1. anatase TiO$_2$ [I4$_1$/amd], -2.25% uniaxial strain along [001], other dimensions held: r2SCAN energy difference ΔE with respect to the unstrained lattice 4.395 meV/atom, uniaxial stress (+ tensile, − compressive) -4.683 GPa
2. Au4InAgSn6 [P3m1]: PBE (remark: doubtful: it includes the strain energy of another functional's geometry) ΔH$_f$ -0.07 eV/atom
3. W2Ta2Ge3Si5 [Pm]: PET-MAD-S 1.6 (machine-learned potential) (remark: without LO-TO splitting) top zone-centre optical mode 371 1/cm
4. K$_4$PbO$_4$ [P$\bar{1}$]: PBE theoretical energy band gap 1.85 eV
5. Ba$_4$AlSn$_3$ [Pmm2], +3.6% biaxial strain in the (001) plane, other dimensions held: PBE mean distance to the closest neighbouring atom 3.374 Å, minimum first-shell coordination distance d$_{min}$ of Sn 2.948 Å, largest Sn–ligand distance in the first coordination shell 3.048 Å
6. AuGaTe$_2$ [C2/m]: PBE ΔH$_f$ -0.14 eV/atom
7. Mg$_3$ZnO$_4$ [Pm$\bar{3}$m]: SCAN theoretical smallest valence-to-conduction band gap at the same k-point 4.195 eV
8. cubic ZrN, +3% uniaxial strain along [111], other dimensions held: PET-OMat-S (machine-learned potential) lowest optical phonon frequency at Γ (imaginary shown as negative) 433.2 1/cm
9. ZrPI, 2D sheet, +1% biaxial strain in its plane: PBEsol (remark: without LO-TO splitting) top zone-centre optical mode 314 1/cm
10. Li$_2$NbBiO$_6$ [R3]: LDA elastic tensor component C$_{13}$ 26.14 GPa, elastic tensor component C$_{33}$ 118.0 GPa, elastic tensor component C$_{44}$ 21.36 GPa, Poisson's ratio (Hill) 0.316, polycrystalline P-wave velocity 4.516 km s⁻¹, transverse sound velocity v$_t$ of the polycrystalline aggregate 2.342 km s⁻¹
11. alpha-Ti [P6$_3$/mmc], +0.8% biaxial strain in the (0001) plane: PBEsol a-axis length 2.920 Å, lattice constant c 4.549 Å, theoretical density 4.734 g/cm3, mean distance to the closest neighbouring atom 2.831 Å, minimum first-shell coordination distance d$_{min}$ of Ti 2.831 Å, largest Ti–ligand distance in the first coordination shell 2.920 Å [experiment: unstrained Ti (hcp, P63/mmc): a = 2.95, c = 4.71 Å; unstrained Ti (hexagonal, P63/mmc): density = 4.54 g/cm³]
12. wurtzite InP [P6$_3$mc]: GW (G0W0@LDA) theoretical smallest valence-to-conduction band gap at the same k-point 1.197 eV [experiment: InP (P63mc): band gap = 1.42 eV (nanostructure, 300 K, photoluminescence)]
13. InGaPAs [R3m]: PW91 volume 25.1 Å3/atom
14. ScInGa$_2$O$_6$ [R3], +1.5% biaxial strain in the (0001) plane: HSEsol theoretical smallest valence-to-conduction band gap at the same k-point 3.990 eV
15. TaNb$_2$P$_3$ [Cm], Cm order with 50% unlike pairs: PBEsol N(E) within ~0.4 eV of E$_F$ 0.225 states/eV per atom, relative energy vs. the Cm ordering with 25% heteroatomic pairs -0.232 meV/atom
16. CdHg4Se5 [I-4m2]: r²SCANh theoretical energy band gap 0.16 eV
17. Ru4Ge3Si [R3], +2% biaxial strain in the (0001) plane, other dimensions held: r2SCAN mean distance to the closest neighbouring atom 2.431 Å, minimum first-shell coordination distance d$_{min}$ of Ru 2.398 Å, largest Ru–ligand distance in the first coordination shell 3.035 Å
18. Ga$_4$P [P$\bar{4}$3m]: rSCAN (remark: doubtful: it includes the strain energy of another functional's geometry) ΔH$_f$ 0.19 eV/atom
19. Mn2ZnAl [P4/mmm], +1.5% shear strain between [110] and [001]: LDA magnetic moment 1.19 μB per atom
20. Zr$_3$SiO$_8$ [Amm2]: HSE06 theoretical smallest valence-to-conduction band gap at the same k-point 5.156 eV
21. Co$_3$GeSnS$_2$ [R$\bar{3}$m], -0.5% biaxial strain in the (0001) plane: PBEsol volume 13.9 Å3/atom
22. Ge$_2$Sn [I4/mmm]: rev-vdW-DF2 theoretical energy band gap 0.00 eV
23. Ca$_3$ZnF$_8$ [Cmmm], -3.6% biaxial strain in the (100) plane: MACE-MPA-0 (machine-learned potential) volume 14.6 Å3/atom
24. LaY$_2$LuO$_6$ [Pm], +6.75% shear strain between [001] and [010]: PBEsol electron effective mass m* 1.13 m_0